Computed values

PBEsol predicts that monoclinic Ba2BiSbO6 [C2/m] has an atomic volume of 16 Å³ per atom. Experiment gives Ba2BiSbO6 (C2/m) a volume of 15.54 Å³/atom (diffraction).
PET-MAD-S 1.6+D3(BJ) (machine-learned potential) predicts that NaLi3S2 [P-4m2] has an atomic volume of 17 Å³ per atom.